Task: estimate the DFT (r2SCAN) result for a VCuK2S4(100) slab (space group Fddd) (6.7 Å thick).
Answer: surface formation energy 0.93 J/m^2

Task: estimate the DFT (PBEsol) result for the As_O defect (next to 2 Mo and 1 Zn) in Mo3Zn2O8 (space group P63mc) (substitution level 1/16).
Answer: calculated electronic gap between occupied and empty levels 0.000 eV

Q: What does hybrid DFT (HSE06) give for a barium magnesium fluoride(010) slab (space group Cmc21) (7.3 Å thick)?
A: The electron affinity is 1.05 eV.

Task: estimate the PBEsol+DMFT result for IrCo3Si2 (space group Pmc21).
Answer: max. long-lived d moment (PM state) 0.415 Bohr magnetons and largest instantaneous d-shell magnetic moment 1.444 Bohr magnetons

Q: What does DFT (PBEsol) give for In3Se4 (space group C2/m)?
A: The density of electronic states g(E) within roughly 0.2 eV on either side of the Fermi level is 0.213 states/eV per atom, the Voigt–Reuss–Hill shear modulus is 18.30 GPa, the isotropic Young's modulus in the Voigt–Reuss–Hill (VRH) scheme is 48.11 GPa, the Poisson's ratio (Voigt–Reuss–Hill average) is 0.315, the v_L (polycrystal) is 3.334 km/s and the transverse elastic wave velocity in the polycrystal is 1.733 km/s.

Q: What does hybrid DFT (HSE06) give for the Te_Se defect (4-fold site) in Bi2Se3O10 (space group C2/c) (substitution level 1/6)?
A: The calculated largest E_g near the Fermi energy is 4.134 eV and the calculated electronic gap between occupied and empty levels is 4.134 eV.

Task: estimate the PET-OMat-S (machine-learned potential) result for the neutral V_Si defect (next to 1 Ge and 3 Sn) in Si4GeSn3 (space group R3) (32-atom supercell, elemental reference states).
Answer: E_f 0.48 eV

Task: estimate the AM05 result for the (100) surface of BaRu2Ge2 (space group Fddd) (7.9 Å film).
Answer: vacuum work function 3.15 eV

Q: What does hybrid DFT (HSE06) give for a Ni7Fe5(100) slab (space group C2/m) (10.5 Å thick) (remark: doubtful: it includes the strain energy of another functional's geometry)?
A: The surface formation energy is 1.88 J/m^2.

Q: What does hybrid DFT (HSE06) give for thallium triiodide (space group Pnma)?
A: The calculated bandgap energy is 2.60 eV.

Task: estimate the DFT (PBEsol) result for the Si_Ge defect in orthorhombic copper germanium selenide (substitution level 1/5) (remark: doubtful: it relaxed to a cell whose proportions differ from the given one's by over 8%).
Answer: density of electronic states g(E) within roughly 0.4 eV on either side of the Fermi level 0.205 states/eV per atom

Q: What does hybrid DFT (HSE06) give for a Ni3Ru5(11-20) slab (space group P-6m2) (5.3 Å thick)?
A: The density of electronic states g(E) within roughly 0.2 eV on either side of the Fermi level is 0.826 states/eV per atom.

Task: estimate the DFT (PBEsol) result for the neutral Ga_i defect in GaCu2AuTe4 (space group I-42m) (32-atom supercell, elemental reference states).
Answer: E_f -0.37 eV

Task: estimate the DFT (r2SCAN) result for a Ga4InIr5(110) slab (space group P4/mmm) (6.3 Å thick).
Answer: average distance from each atom to its closest neighbor 2.584 angstrom, vertical distance between the film's topmost and bottommost nuclei 4.685 angstrom and separation of the closest pair of atoms 2.480 angstrom

Task: estimate the DFT (PBEsol) result for MnTl2Br2Cl4 (space group I4/mmm).
Answer: heat of formation -0.95 eV per atom

Task: estimate the r²SCAN+rVV10 result for the Ni_Ga defect in wurtzite gallium arsenide (space group P63mc) (substitution level 1/18) (remark: doubtful).
Answer: substitution energy E_sub 1.65 eV

Task: estimate the DFT (PBEsol) result for MgTi4InN2 (space group P-6m2).
Answer: wavenumber of the lowest-lying optical phonon at the Brillouin zone centre (negative if imaginary) 79.86 cm-1

Task: estimate the DFT (r2SCAN) result for a neutral Ru vacancy in NbRuRhPt (space group Pmmm) (32-atom cell, from the pure elements).
Answer: E_f 1.85 eV

Task: estimate the BLYP result for the neutral Pd_W defect in ZnPd6W (space group P4/mmm) (32-atom supercell, elemental reference states) (remark: doubtful: it includes the strain energy of another functional's geometry).
Answer: E_f -0.18 eV

Task: estimate the r²SCAN+D4 result for S substituting for Cl (site 2 of 3) in La2H2Cl3I (space group P3m1) (1 in 12).
Answer: substitution energy E_sub 3.15 eV

Q: What does N12 give for Ca substituting for Pu in PuCl3 (space group P63/m) (1 in 6)?
A: The cell spin magnetic moment is 24 Bohr magnetons and the highest spin moment of any atom is 4.819 Bohr magnetons.

Task: estimate the DFT (PBEsol) result for CrRu5 (space group Cm).
Answer: unit-cell edge length a 9.604 angstrom, unit-cell parameter b 2.676 angstrom, cell length c 6.257 angstrom, density 11.85 g/cm^3, average distance from each atom to its closest neighbor 2.584 angstrom and lattice parameter β (conventional cell) 103.6 °

Q: What does DFT (PBEsol) give for the (010) surface of ZrPtGe (space group Pnma) (4.0 Å film) (remark: doubtful)?
A: The density of electronic states g(E) within roughly 0.2 eV on either side of the Fermi level is 0.637 states/eV per atom.

Q: What does rev-vdW-DF2 give for the Si_C defect (next to 3 Mo and 3 Ta) in MoTa3C2 (space group P3m1) (substitution level 1/8)?
A: The density of electronic states g(E) within roughly 0.4 eV on either side of the Fermi level is 0.392 states/eV per atom.

Q: What does N12-SX give for the In_V defect in VCs2Br6 (space group Fm-3m) (substitution level 1/4) (remark: doubtful)?
A: The calculated largest E_g near the Fermi energy is 1.271 eV.

Q: What does DFT (r2SCAN) give for GaCsC2O6 (space group P-1)?
A: The cell volume per atom is 13.7 Å^3/atom.

Task: estimate the DFT (r2SCAN) result for GaVHf (space group P4/nmm).
Answer: unit-cell edge length a 3.709 angstrom, cell length c 7.282 angstrom, density 9.918 g/cm^3, average distance from each atom to its closest neighbor 2.652 angstrom and separation of the closest pair of atoms 2.616 angstrom

Task: estimate the DFT (PBEsol) result for a NaCl-type tin selenide(110) slab (12.6 Å thick).
Answer: valence band maximum below the vacuum level 4.46 eV
In the lab, SnSe (orthorhombic (GeS-type, Pnma)) shows an ionisation energy of 4.92 eV ((100) face, XPS secondary cut-off).

Task: estimate the DFT (r2SCAN) result for the W_Hf defect (8-fold site) in In3Hf5 (space group P63/mcm) (substitution level 1/20).
Answer: substitution energy E_sub 0.87 eV

Task: estimate the RS-DDH result for the Cl_Br defect in Y3O4Br (space group Cmcm) (substitution level 1/4).
Answer: calculated largest E_g near the Fermi energy 6.644 eV and calculated electronic gap between occupied and empty levels 6.644 eV

Q: What does hybrid DFT (HSE06) give for the neutral Au_Ga defect (4-fold site) in Ga2AuPdSr (space group Cmme) (30-atom supercell, elemental reference states) (remark: doubtful: it includes the strain energy of another functional's geometry)?
A: The E_f is 0.29 eV.

Task: estimate the r²SCAN+D3(BJ)-ATM result for the O_N defect in Zr2N (space group I41/amd) (substitution level 1/10).
Answer: density of electronic states g(E) within roughly 0.4 eV on either side of the Fermi level 0.425 states/eV per atom